Al2O3 (#160), uniaxial strain ε = -1.2% along [0001]; rigid-ion Morse (force field); frequency of the lowest Γ-point optical mode (negative values denote imaginary frequencies) 218.0 cm⁻¹
NaBiO2 (#15); DFT (PBE); volume per atom 16.1 Å3/atom; vs experimental value: volume 15.60 Å³/atom (diffraction)
BN (P-6m2); GFN1-xTB (tight binding); frequency of the lowest Γ-point optical mode (negative values denote imaginary frequencies) 10.74 cm⁻¹
AlIn3As4 (#215), lattice parameters set to AlIn3P4 values; PET-OMat-S (machine-learned potential) (remark: without LO-TO splitting); highest optical phonon frequency at Γ 368 cm⁻¹
WO3 (Pm-3m), -4.5% uniaxial strain along [001]; DFT (PBE); volume per atom 13.4 Å3/atom; vs experimental value: unstrained WO3 (P21/c): volume 13.24 Å³/atom (diffraction)
SnSiO4 (C2); optB88-vdW; electron band mass 0.62 mₑ
CsCl-type RuSi (Pm-3m); PET-OMat-S (machine-learned potential); incompressibility 249 GPa
MnFeAlAs (#4), uniaxial strain ε = +2% along [100]; DFT-LDA; density of electronic states g(E) within roughly 0.2 eV on either side of the Fermi level 0.826 states/eV per atom; near-EF spin polarization -35.18 %; largest on-site spin moment 1.830 Bohr magnetons
LaScInN3 (#44); revTPSS; calculated smallest valence-to-conduction band gap at the same k-point 0.413 eV
NbTiCoSi2 (#119); PET-OMat-S (machine-learned potential); Hill-averaged shear modulus GH 68.43 GPa; Young's modulus (Voigt–Reuss–Hill average) 181.0 GPa; elastic stiffness coefficient c11 268.3 GPa; elastic stiffness coefficient c12 117.2 GPa; elastic stiffness coefficient c13 107.2 GPa; elastic stiffness coefficient c33 333.5 GPa
WNb3 (#123), (100)-plane biaxial strain: +1.6%, cell clamped out of plane; DFT (PBEsol); density of electronic states g(E) within roughly 0.2 eV on either side of the Fermi level 1.128 states/eV per atom; elastic strain energy 11.76 meV per atom; average in-plane stress (tensile positive) 6.645 GPa
LiGa (Fd-3m); DFT (PBEsol) (remark: without LO-TO splitting); highest optical phonon frequency at Γ 366 cm⁻¹
InPO4 (#152); MACE-MPA-0 (machine-learned potential); heat of formation -2.14 eV atom⁻¹
CuAu-I ordered InGaAs2 (#115); SevenNet-l3i5 (machine-learned potential); volume per atom 26.7 Å3/atom
ZnSnO3 (C2/m); DFT (PBEsol); smallest first-neighbour distance of oxygen 1.914 Å; maximum first-shell bond length around oxygen 2.198 Å
Re3S4Cl (#2), +3% biaxial strain parallel to (001); PBE0@PBE; calculated bandgap energy 2.74 eV